DFT results

With PBE, we obtain for Zr3MoN4 [Cmmm] (remark: doubtful: it includes the strain energy of another functional's geometry) a formation energy per atom of -1.56 eV per atom. With MS2, we obtain for WV3O8 [No. 12] (remark: doubtful: it includes the strain energy of another functional's geometry) a formation energy per atom of -2.48 eV per atom. Calculations on ordered PtSi0.5Ge1.5 [No. 8] with revPBE (remark: doubtful: it includes the strain energy of another functional's geometry) yield a formation energy per atom of -0.01 eV per atom. With PET-OMat-S (machine-learned potential), we obtain for CrMoAl8 [No. 12] a formation energy per atom of -0.16 eV per atom. With PET-MAD-S 1.6+D3(BJ) (machine-learned potential), we obtain for AlB5N5P [No. 8] a formation energy per atom of -1.03 eV per atom. Calculations on ScTaPd2Pb2 [No. 160] with PBEsol (remark: doubtful: it includes the strain energy of another functional's geometry) yield a formation energy per atom of -0.33 eV per atom. With PBE, we obtain for PbNbCSn [P3m1] (remark: doubtful: it includes the strain energy of another functional's geometry) a formation energy per atom of 0.32 eV per atom. Calculations on wolframite-type ScTaO4 [No. 13] with MS2 (remark: doubtful: it includes the strain energy of another functional's geometry) yield a formation energy per atom of -3.35 eV per atom. Calculations on LuGa2AlO6 [R3] with r2SCAN yield a formation energy per atom of -2.77 eV per atom. With PBEsol, we obtain for Ca3MnReSe7 [No. 107] a formation energy per atom of -0.82 eV per atom. With vdW-DF-cx, we obtain for SrPbO3 [No. 74] (remark: doubtful: it includes the strain energy of another functional's geometry) a formation energy per atom of -1.88 eV per atom. As measured, SrPbO3 (Pnma) has a formation enthalpy of -949.4 kJ/mol, or -1.968 eV/atom (powder, 298.15 K, isoperibol solution calorimetry in 6M HCl). Calculations on NbMoS4 [No. 160] with PET-OMat-S (machine-learned potential) (remark: doubtful: it includes the strain energy of another functional's geometry) yield a formation energy per atom of -0.91 eV per atom.